Calculated properties

1. Lu2H2ClI3 (P3m1): HSE06+D3 D_calc 6.541 g cm⁻³, average nearest-neighbor distance 2.603 Å, a-axis lattice constant 3.853 Å, c lattice constant 15.17 Å, average distance from the Lu site to its 3 nearest neighbors 2.225 Å
2. Nb3TiCN2 (Imm2): DFT-r2SCAN D_calc 7.307 g cm⁻³, average nearest-neighbor distance 2.121 Å, a-axis lattice constant 4.378 Å, lattice parameter b 4.405 Å, c lattice constant 8.640 Å, average distance from the Ti site to its 4 nearest neighbors 2.149 Å
3. CuZnSb (Cmcm): r2SCAN+rVV10 D_calc 7.299 g cm⁻³, average nearest-neighbor distance 2.602 Å, a-axis lattice constant 3.086 Å, lattice parameter b 18.69 Å, c lattice constant 3.955 Å, average distance from the Sb site to its 6 nearest neighbors 2.863 Å
4. AuGeBi (P3m1, #156): DFT-PBEsol D_calc 11.38 g cm⁻³, average nearest-neighbor distance 2.676 Å, a-axis lattice constant 4.142 Å, c lattice constant 4.701 Å, average distance from the Bi site to its 6 nearest neighbors 3.048 Å
5. RbAuTe (P6₃/mmc, #194): DFT-PBEsol D_calc 6.898 g cm⁻³, average nearest-neighbor distance 3.053 Å, a-axis lattice constant 4.684 Å, c lattice constant 10.39 Å, average distance from the Rb site to its 12 nearest neighbors 3.750 Å; vs experiment: a = 4.681, c = 10.375 Å (diffraction)
6. TiVNi (I4mm, #107): DFT-r2SCAN D_calc 6.543 g cm⁻³, average nearest-neighbor distance 2.563 Å, a-axis lattice constant 2.695 Å, c lattice constant 11.01 Å, average distance from the V site to its 14 nearest neighbors 2.801 Å
7. Cd₅PbSSe₅ (R3, #146): DFT-r2SCAN D_calc 5.563 g cm⁻³, average nearest-neighbor distance 2.644 Å, a-axis lattice constant 7.645 Å, c lattice constant 21.17 Å, average distance from the Pb site to its 4 nearest neighbors 2.920 Å
8. MgNiIn (I4mm, #107): DFT-r2SCAN D_calc 6.590 g cm⁻³, average nearest-neighbor distance 2.694 Å, a-axis lattice constant 3.248 Å, c lattice constant 9.448 Å, average distance from the Ni site to its 14 nearest neighbors 2.941 Å
9. CuAlF₄ (I4̄, #82): DFT-PBEsol D_calc 2.230 g cm⁻³, average nearest-neighbor distance 1.753 Å, a-axis lattice constant 5.048 Å, c lattice constant 9.731 Å, average distance from the F site to its 2 nearest neighbors 1.877 Å
10. Ba₂ZrTiN₄ (I4̄, #82): DFT-r2SCAN D_calc 5.357 g cm⁻³, average nearest-neighbor distance 2.158 Å, a-axis lattice constant 5.898 Å, c lattice constant 8.372 Å, average distance from the Ti site to its 4 nearest neighbors 1.933 Å
11. NiCuSn (I4/mmm): DFT-PBEsol D_calc 9.249 g cm⁻³, average nearest-neighbor distance 2.520 Å, a-axis lattice constant 3.660 Å, c lattice constant 12.92 Å, average distance from the Ni site to its 9 nearest neighbors 2.563 Å
12. Rb₂LiTlI₄ (P2/m, #10): DFT-HSE06 D_calc 4.223 g cm⁻³, average nearest-neighbor distance 3.326 Å, a-axis lattice constant 8.597 Å, lattice parameter b 5.013 Å, c lattice constant 8.589 Å, β (conventional cell) 109.0 deg